1. PSeS (C2/m): PBE+D3(BJ) P-site bond distance averaged over the first neighbor shell 2.725 Å
2. RbNiP3O9 (P-6c2, no. 188): PBE+U largest atomic spin magnetic moment 1.840 μB
3. Na3SbS4 (sodium thioantimonate) (I-43m, no. 217), 2 GPa: PBEsol+D3(BJ) hole effective mass mh* harmonically averaged over directions 0.848 m_e
4. SnO (tin monoxide), 2D slab, uniaxial Δa/a0 = +3%, with a the shortest lattice vector: LDA (VWN) me* 0.96 m_e
5. CdCl2 (cadmium chloride), 2D slab: hybrid DFT (HSE06) electron affinity (EA) 3.7 eV
6. W2Se3S, sheet, -2% biaxial strain in its plane: DFT (PBE) VBM depth below vacuum 5.1 eV
7. α-manganese telluride (P63/mmc, no. 194): DFT (PBE) lattice parameter along the a axis 4.100 Å, c 6.446 Å, mass density 6.461 g cm⁻³, average nearest-neighbour interatomic distance 2.864 Å, shortest bond length from Te to its first coordination sphere 2.864 Å, d_max from Te to its first coordination shell 2.864 Å; vs observed: a = 4.143 Å (α, NiAs type, 293 K), density = 6 g/cm³ (hexagonal, 298 K)
8. Cd3MgZn2O6 (P31m), -0.5% uniaxial strain along [11-20]: MACE-MPA-0 (machine-learned potential) (remark: without LO-TO splitting) maximum zone-center phonon frequency (no LO-TO splitting) 524 cm⁻¹
9. CeAuSn (P63mc, no. 186), uniaxially strained by +1% along [0001]: DFT (PBEsol) calculated band gap 0.0 eV
10. Heusler VCo2Si: WC average DOS within approximately ±0.2 eV of the Fermi level 0.978 states/eV per atom, mean carrier speed at the Fermi energy 1.854 10⁵ m/s, spin polarisation near the Fermi level 37.81 %, largest atomic spin magnetic moment 0.977 μB
11. Co3NiSi8 (C2/m, no. 12), uniaxially strained by -3.6% along [001]: r2SCAN+rVV10 average DOS within approximately ±0.4 eV of the Fermi level 0.245 states/eV per atom, E(ε) − E(0) 11.96 meV/atom, uniaxial normal stress (compression negative) -8.799 GPa
12. MnFe3Ge8 (C222, no. 21), uniaxially strained by -1% along [010]: PET-OMat-S (machine-learned potential) E(ε) − E(0) 0.956 meV/atom, uniaxial normal stress (compression negative) -2.096 GPa
13. Fe3NiB2 (Cmcm, no. 63), (001) in-plane biaxial strain of +1%: DFT (r2SCAN) net magnetization 1.2 μB per atom
14. cubic hafnium oxide, 4 GPa: DFT (PBE) lattice parameter along the a axis 5.047 Å, mass density 10.88 g cm⁻³, average nearest-neighbour interatomic distance 2.185 Å, shortest bond length from Hf to its first coordination sphere 2.185 Å, d_max from Hf to its first coordination shell 2.185 Å, relative volume variation -1.524 %; vs observed: HfO2 (fluorite, Fm-3m) at ambient pressure: a = 5.12 Å, density = 10.3 g/cm³ (high-temperature phase)
15. ordered Hf0.5Ti0.5N (P-6m2, no. 187): DFT (PBEsol) mass density 10.19 g cm⁻³, average nearest-neighbour interatomic distance 2.167 Å, lattice parameter along the a axis 3.028 Å, c 5.221 Å, average distance from the Ti site to its 6 nearest neighbors 2.153 Å
16. CdGa2O4 (I-4), at 4 GPa: DFT (PBEsol) lattice parameter along the a axis 4.934 Å, c 7.788 Å, mass density 5.533 g cm⁻³, average nearest-neighbour interatomic distance 1.884 Å, average distance from the Ga site to its 4 nearest neighbors 1.836 Å; vs observed: CdGa2O4 (spinel, Fd-3m) at ambient pressure: density = 6.62 g/cm³ (X-ray density)
17. GeSc4Te7 (P-3m1, no. 164): DFT-LDA second-order elastic constant C33 54.48 GPa, second-order elastic constant C44 16.60 GPa, Hill-averaged Poisson ratio 0.243
18. Mo4Te3S5 (Cm), -1.5% biaxial strain in the (100) plane, other dimensions held: PBE+D3(BJ) E(ε) − E(0) 6.823 meV/atom, average in-plane stress (tensile positive) -3.567 GPa
19. 3R-tungsten disulfide (R3m, no. 160): DFT-LDA volume per atom 17 Å^3/atom; vs observed: volume = 17.74 Å³/atom (diffraction)
20. Zr6Au2Cu (C2/m, no. 12): SevenNet-0 (machine-learned potential) compression modulus 112 GPa
21. pyrochroite MnH2O2 (P-3m1, no. 164): rev-vdW-DF2 (remark: not the ground state) second-order elastic constant C33 59.30 GPa, second-order elastic constant C44 23.69 GPa, largest atomic spin magnetic moment 4.501 μB, Hill-averaged Poisson ratio 0.254; vs observed: ordered moment = 4.95 μB (powder, for Mn, low-temperature magnetic structure determination)
22. AuAgSn3 (C2): DFT-LDA (remark: doubtful) average DOS within approximately ±0.2 eV of the Fermi level 0.426 states/eV per atom
23. SnSi2Ge3 (Cm, no. 8), ordered variant in Cm: LAK hole effective mass mh* harmonically averaged over directions 0.113 m_e, energy difference ΔE with respect to the Imm2 ordered configuration 17.77 meV/atom
24. La4Zr3O12 (R-3, no. 148): SCAN (remark: doubtful: it includes the strain energy of another functional's geometry) formation energy -3.9 eV per atom